Computed values

We ran DFT (PBEsol) on a (101̄0) slab of Hf₂Sc₃B₄N₃ [P6₃mc, No. 186] and found that its surface energy σ is 3.00 J m-2.
When Li6BaCd2O6 [R-3] is calculated with DFT (PBEsol), the area-weighted mean surface energy from the Wulff construction is 0.48 J m-2, the proportion of the equilibrium particle surface occupied by the dominant facet type is 69 %, the degree of flatness of the equilibrium particle shape is 1.17, the elongation of the equilibrium crystal shape is 1, the ECS sphericity is 0.87 and the formation energy at a particle size of 5 nm is -1.651 eV/atom.
When GaLi₂BS₄ [Pc, No. 7] is calculated with HSE06 hybrid DFT, the net magnetization is 0.00 μB per atom.
When ZrK₂Te₃ [C2/m, No. 12] is calculated with r²SCAN+rVV10, the heat of formation is -1.22 eV/atom.
We ran r2SCAN meta-GGA on a (110) slab of Sn₃Al₂Ir₃Ru₃Ta₅Li₂ [C2, No. 5] (remark: may be polar) and found that its surface energy σ is 2.18 J m-2.
Experiment gives CoSi2 (Fm-3m) a formation enthalpy of -24.6 kcal/mol (298 K). We ran OFR2 on fluorite-type CoSi2 [Fm-3m] and found that its heat of formation is -0.47 eV/atom.
We ran an estimate of Ce³⁺'s light (PBEsol ΔSCF and a learned potential's force constants) on rhombohedral YOF [R-3m] and found that its estimated ΔE_Stokes(Ce³⁺) is 0.12 eV and its estimated FWHM of each of the two Ce³⁺ emission bands at 300 K is 147 meV.
When PdK₂Se₂ [Cmc2₁, No. 36] is calculated with r²SCAN+rVV10, the mass density is 4.17 g/cm3, the energy relative to competing phases is 22 meV atom⁻¹ and the cohesive energy is 3.36 eV/atom.
We ran r2SCAN meta-GGA on VNi20Al2B6 [Fm-3m] and found that its volume per atom is 9.6 A^3/atom.
When ZnFe₉ [P4/mmm, No. 123] is calculated with r2SCAN meta-GGA, the shear modulus of elasticity is 52 GPa and the elastic modulus is 142 GPa.
When a (110) slab of IrGd₄Te₃ [I4̄3m, No. 217] is calculated with r²SCAN+rVV10, the surface energy σ is 1.00 J m-2.
We ran r2SCAN meta-GGA on BeZrHfGe₃Se [P4/nmm, No. 129] and found that its area-weighted mean surface energy from the Wulff construction is 0.63 J m-2, its proportion of the equilibrium particle surface occupied by the dominant facet type is 65 %, its degree of flatness of the equilibrium particle shape is 3.98, its elongation of the equilibrium crystal shape is 1, its ECS sphericity is 0.69 and its formation energy at a particle size of 5 nm is -0.593 eV/atom.
We ran HSE06 with spin-orbit coupling on Sn₂NaCsO₃ [R32, No. 155] and found that its difference between the direct and fundamental band gaps (HSE06+SOC) is 0.12 eV and its decrease in the HSE06 bandgap on including SOC is 0.02 eV.
When Sn₃In₂Cd₃O₁₂ [P2₁/m, No. 11] is calculated with r2SCAN meta-GGA, the bulk modulus B is 180 GPa.
We ran the study of doping limits (r²SCAN+rVV10, against HSE06's band edges) on LiHg2InTe4 [I-42m] and found that its p-type pinning level E_pin − E_VBM is 0.48 eV and its n-type pinning energy below the CBM is 0.18 eV.
When Ca₂LaMg₂Ge₂O₁₂As [I4₁/acd, No. 142] is calculated with r2SCAN meta-GGA, the bulk modulus B is 127 GPa.
We ran r2SCAN meta-GGA on Cu₂SrO₂ [I4₁/amd, No. 141] and found that its net magnetization is 0.00 μB per atom.
We ran r2SCAN meta-GGA on Be₂Pd₃Ca [P6/mmm, No. 191] and found that its heat of formation is -0.64 eV/atom.
When Sr7Pb2V2N6 [C2/m] is calculated with r²SCAN+rVV10, the heat of formation is -1.09 eV/atom.
We ran r2SCAN meta-GGA on the (112) surface of TaGa [Cmcm] and found that its surface energy σ is 2.08 J m-2.
We ran r2SCAN meta-GGA on a (011̄1) slab of Ba₂₃ZnSb₈B₈O₂₄ [P3m1, No. 156] (remark: may be polar) and found that its surface energy σ is 0.64 J m-2.
We ran HSEsol on CsPb2Nb3O10 [Pmc21] and found that its net magnetization is 0.00 μB per atom.
We ran r²SCAN+rVV10 on Tl6SiCS7 [R3] and found that its computed VBM–CBM gap is 1.40 eV.
We ran HSE06 hybrid DFT on Na₂CN₂ [C2/m, No. 12] and found that its computed minimum vertical gap between the valence and conduction bands is 4.73 eV.